Computed values

Q: What does PET-OMat-S (machine-learned potential) give for B20 RuGe?
A: The mean lattice thermal conductivity at 300 K is 4.694 W/(m K) and the mean lattice thermal conductivity at 300 K with a single isotope of each element is 4.794 W/(m K).

Task: estimate the PET-OMat-S+D3(BJ) (machine-learned potential) result for trigonal Zn₂SSe (space group P3m1, no. 156).
Answer: mean lattice thermal conductivity at 300 K 16.31 W/(m K), lattice thermal conductivity across the c axis at 300 K 17.15 W/(m K), lattice thermal conductivity along the c axis at 300 K 14.63 W/(m K) and mean lattice thermal conductivity at 300 K with a single isotope of each element 17.02 W/(m K)

Task: estimate the PET-MAD-S 1.6 (machine-learned potential) result for chalcopyrite CuAlS2 (space group I-42d) (at 8 GPa).
Answer: mean lattice thermal conductivity at 300 K 5.037 W/(m K), lattice thermal conductivity across the c axis at 300 K 5.132 W/(m K), lattice thermal conductivity along the c axis at 300 K 4.849 W/(m K) and mean lattice thermal conductivity at 300 K with a single isotope of each element 5.064 W/(m K)

Q: What does PET-OMat-S (machine-learned potential) give for trigonal MgCd₂O₃ (space group P3̄m1, no. 164) (-1.5% (0001) biaxial strain)?
A: The mean lattice thermal conductivity at 300 K is 5.366 W/(m K), the lattice thermal conductivity across the c axis at 300 K is 5.627 W/(m K), the lattice thermal conductivity along the c axis at 300 K is 4.843 W/(m K) and the mean lattice thermal conductivity at 300 K with a single isotope of each element is 5.441 W/(m K).

Q: What does DFT-PBEsol give for B3 BeS?
A: The mean lattice thermal conductivity at 300 K is 186.9 W/(m K) and the mean lattice thermal conductivity at 300 K with a single isotope of each element is 206.9 W/(m K).

Q: What does DFT-r2SCAN give for cubic InP (space group F4̄3m, no. 216)?
A: The mean lattice thermal conductivity at 300 K is 77.78 W/(m K) and the mean lattice thermal conductivity at 300 K with a single isotope of each element is 78.64 W/(m K).
In experiments on InP (F-43m), the thermal conductivity is 68 W/(m K) (300 K, handbook value).

Task: estimate the PET-OMAD-S (machine-learned potential) result for MgSiO3 post-perovskite (space group Cmcm).
Answer: mean lattice thermal conductivity at 300 K 17.47 W/(m K) and mean lattice thermal conductivity at 300 K with a single isotope of each element 17.75 W/(m K)
In experiments on MgSiO3 (enstatite, Pbca), the thermal conductivity is 4.47 W/(m K) (293 K).

Task: estimate the DFT-r2SCAN result for tetragonal AlPS₄ (space group I4̄, no. 82) (remark: doubtful: two programs disagree under PBEsol).
Answer: mean lattice thermal conductivity at 300 K 8.977 W/(m K), lattice thermal conductivity across the c axis at 300 K 8.358 W/(m K), lattice thermal conductivity along the c axis at 300 K 10.22 W/(m K) and mean lattice thermal conductivity at 300 K with a single isotope of each element 9.060 W/(m K)

Task: estimate the PET-OMAD-S (machine-learned potential) result for tetragonal GeSiC₂ (space group P4̄m2, no. 115) (at 4 gigapascals).
Answer: mean lattice thermal conductivity at 300 K 225.3 W/(m K), lattice thermal conductivity across the c axis at 300 K 239.6 W/(m K), lattice thermal conductivity along the c axis at 300 K 196.7 W/(m K) and mean lattice thermal conductivity at 300 K with a single isotope of each element 383.7 W/(m K)

Q: What does PET-OMat-S (machine-learned potential) give for CuAgAl2O4 (space group P-3m1) (2 + 2 superlattice)?
A: The mean lattice thermal conductivity at 300 K is 27.71 W/(m K), the lattice thermal conductivity across the c axis at 300 K is 32.13 W/(m K), the lattice thermal conductivity along the c axis at 300 K is 18.85 W/(m K) and the mean lattice thermal conductivity at 300 K with a single isotope of each element is 27.97 W/(m K).

Q: What does PET-OMat-S (machine-learned potential) give for trigonal CaMg₂Sb₂ (space group P3̄m1, no. 164) (+3% (0001) biaxial strain)?
A: The mean lattice thermal conductivity at 300 K is 3.082 W/(m K), the lattice thermal conductivity across the c axis at 300 K is 3.194 W/(m K), the lattice thermal conductivity along the c axis at 300 K is 2.859 W/(m K) and the mean lattice thermal conductivity at 300 K with a single isotope of each element is 3.108 W/(m K).
As measured, unstrained CaMg2Sb2 (P-3m1) has a thermal conductivity of 4.55 W/(m K) (polycrystal, 295 K, laser flash).

Q: What does PET-OMAD-S (machine-learned potential) give for GaBP2 (space group P-4m2) (+1% uniaxial strain along [001])?
A: The mean lattice thermal conductivity at 300 K is 79.28 W/(m K), the lattice thermal conductivity across the c axis at 300 K is 90.23 W/(m K), the lattice thermal conductivity along the c axis at 300 K is 57.38 W/(m K) and the mean lattice thermal conductivity at 300 K with a single isotope of each element is 86.91 W/(m K).

Q: What does PET-MAD-S 1.6 (machine-learned potential) give for CaF2 (space group Pnma)?
A: The mean lattice thermal conductivity at 300 K is 2.876 W/(m K) and the mean lattice thermal conductivity at 300 K with a single isotope of each element is 2.880 W/(m K).
When CaF2 (phase not stated) is measured, the thermal conductivity is 10 W/(m K) (undoped).

Task: estimate the PET-OMat-S (machine-learned potential) result for alpha-LiAlO₂ (space group R3̄m, no. 166).
Answer: mean lattice thermal conductivity at 300 K 17.54 W/(m K), lattice thermal conductivity across the c axis at 300 K 22.18 W/(m K), lattice thermal conductivity along the c axis at 300 K 8.269 W/(m K) and mean lattice thermal conductivity at 300 K with a single isotope of each element 17.95 W/(m K)
Experimentally, LiAlO2 (P41212) has a thermal conductivity of 13.5 W/(m K) (300 K, experimental value quoted from Ortiz et al.).

Q: What does PET-OMat-S (machine-learned potential) give for trigonal InAl₂N₃ (space group P3m1, no. 156)?
A: The mean lattice thermal conductivity at 300 K is 70.74 W/(m K), the lattice thermal conductivity across the c axis at 300 K is 85.69 W/(m K), the lattice thermal conductivity along the c axis at 300 K is 40.83 W/(m K) and the mean lattice thermal conductivity at 300 K with a single isotope of each element is 71.19 W/(m K).

Q: What does PET-OMAD-S (machine-learned potential) give for rhombohedral RbYS₂ (space group R3̄m, no. 166)?
A: The mean lattice thermal conductivity at 300 K is 4.130 W/(m K), the lattice thermal conductivity across the c axis at 300 K is 4.714 W/(m K), the lattice thermal conductivity along the c axis at 300 K is 2.963 W/(m K) and the mean lattice thermal conductivity at 300 K with a single isotope of each element is 4.167 W/(m K).

Q: What does PET-OMAD-S (machine-learned potential) give for tetragonal GaAl₂N₃ (space group P4/nmm, no. 129) (at 5 gigapascals)?
A: The mean lattice thermal conductivity at 300 K is 24.33 W/(m K), the lattice thermal conductivity across the c axis at 300 K is 26.63 W/(m K), the lattice thermal conductivity along the c axis at 300 K is 19.72 W/(m K) and the mean lattice thermal conductivity at 300 K with a single isotope of each element is 24.48 W/(m K).

Q: What does PET-OMAD-S (machine-learned potential) give for monoclinic SbNO (space group Cc, no. 9)?
A: The mean lattice thermal conductivity at 300 K is 5.469 W/(m K) and the mean lattice thermal conductivity at 300 K with a single isotope of each element is 5.482 W/(m K).

Task: estimate the DFT-r2SCAN result for monoclinic HfSnGe₂O₈ (space group C2/m, no. 12) (remark: doubtful: two programs disagree under PBEsol).
Answer: mean lattice thermal conductivity at 300 K 17.78 W/(m K)

Task: estimate the PET-OMat-S (machine-learned potential) result for rock-salt CaTe (-3.6% (001) biaxial strain).
Answer: mean lattice thermal conductivity at 300 K 13.13 W/(m K), lattice thermal conductivity across the c axis at 300 K 15.48 W/(m K), lattice thermal conductivity along the c axis at 300 K 8.422 W/(m K) and mean lattice thermal conductivity at 300 K with a single isotope of each element 13.72 W/(m K)

Q: What does DFT-r2SCAN give for monoclinic Ga₂O₃ (-1.5% (001) biaxial strain)?
A: The mean lattice thermal conductivity at 300 K is 21.03 W/(m K) and the mean lattice thermal conductivity at 300 K with a single isotope of each element is 21.29 W/(m K).
In the lab, unstrained Ga2O3 (β, C2/m) shows a thermal conductivity of 0.2 W/(cm K).

Task: estimate the PET-MAD-S 1.6 (machine-learned potential) result for pretulite (ScPO₄).
Answer: mean lattice thermal conductivity at 300 K 15.02 W/(m K), lattice thermal conductivity across the c axis at 300 K 12.14 W/(m K), lattice thermal conductivity along the c axis at 300 K 20.79 W/(m K) and mean lattice thermal conductivity at 300 K with a single isotope of each element 15.05 W/(m K)

Task: estimate the DFT-r2SCAN result for tetragonal In₈Bi₃P₅ (space group I4̄m2, no. 119) (remark: doubtful; metallic, and in good metals electrons carry most of the heat; the lattice part leaves out scattering by electrons, so may be too high).
Answer: mean lattice thermal conductivity at 300 K 5.069 W/(m K) and mean lattice thermal conductivity at 300 K with a single isotope of each element 5.075 W/(m K)

Q: What does PET-OMAD-S (machine-learned potential) give for chalcopyrite GaAlP₂?
A: The mean lattice thermal conductivity at 300 K is 38.79 W/(m K), the lattice thermal conductivity across the c axis at 300 K is 39.71 W/(m K), the lattice thermal conductivity along the c axis at 300 K is 36.95 W/(m K) and the mean lattice thermal conductivity at 300 K with a single isotope of each element is 39.36 W/(m K).